With PBE+D3(BJ), we obtain for Hf2VSnSe8 [P-3m1] (+4.5% shear strain between [11-20] and [1-100]) a net magnetic moment μ of 0.09 μB per atom.
Calculations on tetragonal Sr$_{2}$TiTaO$_{6}$ [P4/mmm] (under +3% shear between [110] and [001]) with DFT (PBEsol) yield an average nearest-neighbor distance of 2.122 Å, a shortest Ta–neighbor distance in the first coordination shell of 1.984 Å and a maximum distance from Ta to its first-shell neighbors of 1.986 Å.
Measurements on unstrained Cu2O (Pn-3m) find a highest zone-centre phonon of 79 meV (Γ4- (Γ15-) mode). With PW91, we obtain for cuprite (Cu$_{2}$O) (biaxially strained by +2.4% in the (111) plane) (remark: without LO-TO splitting) a top zone-centre optical mode of 606 cm^-1.
In experiments on GaN (P63mc), the shear modulus is 123 GPa (isotropic average of measured elastic constants) and the Young's modulus is 295 GPa (nanoindentation). Calculations on rock-salt GaN [Fm-3m] with DFT (PBEsol) yield a G$_{VRH}$ of 153.6 GPa, a Young's modulus (Voigt–Reuss–Hill average) of 377.4 GPa, an elastic constant C$_{11}$ of 355.2 GPa, an elastic constant C$_{12}$ of 170.1 GPa and an elastic constant C$_{44}$ of 215.7 GPa.
With DFT (LDA), we obtain for orthorhombic ordered GeS$_{0.5}$Se$_{0.5}$ [Pmn2$_{1}$] an E$_{form}$ of -0.30 eV atom⁻¹.
Calculations on monoclinic Ge$_{7}$Si$_{5}$ [Cm] (under +3% shear between [001] and [010]) with DFT (PBEsol) (remark: doubtful: the gap is so narrow that the bands may be crossed or inverted) yield a computed smallest valence-to-conduction band gap at the same k-point of 0.050 eV.
With DFT (PBE), we obtain for GeBiSbTe₄ [I4̄m2, No. 119] an E$_{form}$ of -0.03 eV atom⁻¹.
Calculations on a two-dimensional structure of GeBi$_{2}$Te$_{4}$ (+1% in-plane uniaxial strain perpendicular to the shortest lattice vector, other dimensions fixed) with DFT (PBE) yield an average nearest-neighbor distance of 3.044 Å, a height difference Δz between the highest and lowest atoms of 11.30 Å, a shortest Ge–neighbor distance in the first coordination shell of 2.863 Å and a maximum distance from Ge to its first-shell neighbors of 2.877 Å.
Calculations on monoclinic Se$_{3}$Cl$_{2}$ [P2$_{1}$/c] (uniaxially strained by -2.4% along [100]) with PBEsol+D3(BJ) yield an electron effective mass of 0.72 m_0.
Calculations on chalcopyrite CdSiAs$_{2}$ [I-42d] with DFT (r2SCAN) (remark: without LO-TO splitting) yield a top zone-centre optical mode of 387 cm^-1.
Calculations on a two-dimensional structure of NbWMoS$_{6}$ with DFT (r2SCAN) (remark: doubtful: it includes the strain energy of another functional's geometry) yield an E$_{form}$ of -1.02 eV atom⁻¹.
With GLLB-SC, we obtain for α-NaS [P-62m] (-1% biaxial strain in the (0001) plane) an electron effective mass of 0.43 m_0.